With PBE, we obtain for a monoclinic SnGeSb2Te5(010) slab in Cm (12.4 Å thick layer) an electron affinity of 4.01 eV.
Calculations on the (110) surface of zinc-blende AlP in F-43m (9.7 Å film) with r2SCAN yield an electron affinity of 4.58 eV.
Calculations on trigonal Al6NiPt3 in P3m1 with PBEsol yield a density of states within about 0.4 eV of the Fermi level of 0.216 states/eV per atom.
With PBEsol, we obtain for rhombohedral Cd3Nb2Sb3P in R3m (remark: doubtful: the cell and its end members may not have kept one structure) an energy of mixing from Nb2Cd3P4 and Nb2Cd3Sb4 in the P-43m structure of -27.01 meV/atom.
With PET-OMat-S (machine-learned potential), we obtain for In4GaP5 in R3m a lowest optical phonon at the zone centre (negative if imaginary) of 39.88 cm⁻¹.
Calculations on a nanosheet of trigonal PtS2 in P-3m1 (1L) with r²SCAN+rVV10 yield an electron affinity of 4.64 eV.
Calculations on MnP-type PdGe with PET-OMAD-S (machine-learned potential) yield a volume of 15.8 Å³ per atom. Experimentally, it has a volume of 15.75 Å³/atom (diffraction).
Calculations on a neutral native nitrogen interstitial (N_i) in trigonal CrZrHfN3 in P3m1 (36-atom host supercell) with PBEsol yield a density of states within about 0.4 eV of the Fermi level of 0.286 states/eV per atom, a spin polarisation near the Fermi level of 9.10 %, a net spin moment of the cell of 0.819 μB and a largest spin moment on one atom of 2.390 μB.
With PET-MAD-S 1.6 (machine-learned potential), we obtain for monoclinic Ga3In3Sb2As4 in Cm a bulk modulus of 53 GPa.
With PBE+D3(BJ), we obtain for a neutral indium vacancy (V_In) (next to 2 As and 2 P) in orthorhombic In4PAs2Sb in Pmm2 (32-atom supercell, elemental reference states) (remark: doubtful: it includes the strain energy of another functional's geometry) a formation energy of 3.38 eV.
Calculations on tetragonal AlAsO4 in I-4 with PBE+D3 yield a volume of 15.7 Å³ per atom. Experimentally, AlAsO4 (P3121) has a volume of 13.66 Å³/atom (diffraction).
Calculations on a rhombohedral InBP2(11-20) slab in R3m (7.4 Å thick layer) with RPBE yield a calculated band gap of 0.63 eV.
With LDA, we obtain for monoclinic HfSn2GeSi2N8 in Pm a lattice constant a of 8.158 Å, a lattice constant b of 3.150 Å and a lattice constant c of 8.217 Å.
With PBEsol, we obtain for a neutral tantalum vacancy (V_Ta) in trigonal MoWTaP3 in P3m1 (24-atom supercell, elemental reference states) a formation energy of 2.85 eV.
Calculations on orthorhombic ZrHfCo4Si3Ge in Amm2 with LDA yield a volume of 13.1 Å³ per atom.
With vdW-DF2, we obtain for a neutral native germanium interstitial (Ge_i) in trigonal SnGeSSe3 in P3m1 (24-atom supercell, elemental reference states) (remark: doubtful: it includes the strain energy of another functional's geometry) a formation energy of 0.71 eV.
With AM05, we obtain for substitutional zinc on the lithium site (Zn_Li) in orthorhombic Ag3LiO2 in Ibam (substituted fraction x = 1/4) a substitution energy of 1.63 eV.
With PBE+rVV10L, we obtain for ScGa2AlO6 in R3 a mean electron effective mass of 0.35 electron masses.
Calculations on Sr substituting for K (site 2 of 3) in K5Cl4Br in R-3m (20% Sr) with PBE (remark: doubtful: the moment doesn't fit the electron count, so bands are partly filled on this k-mesh) yield a net spin moment of the cell of 0.714 μB and a largest spin moment on one atom of 0.143 μB.
Calculations on monoclinic AlB2N3 in Cc with HSE06@PBE yield a calculated smallest direct gap of 4.819 eV.
With PBEsol, we obtain for a monoclinic TiGeSi(001) slab in C2/c (6.5 Å thick layer) a work function of 4.01 eV.
Calculations on a nanosheet of Bi6TeS5Se3 with PBE yield an electron affinity of 5.04 eV.
With rVV10, we obtain for GeBi2Te4 in R3m a shear modulus (Hill average) of 19.97 GPa, a Young's modulus (Hill average) of 50.08 GPa, an elastic constant C11 of 68.23 GPa and an elastic constant C12 of 19.49 GPa.
Calculations on a tetragonal WGeSi(110) slab in I4mm (9.2 Å thick layer) with PBE yield a density of states within about 0.2 eV of the Fermi level of 0.618 states/eV per atom.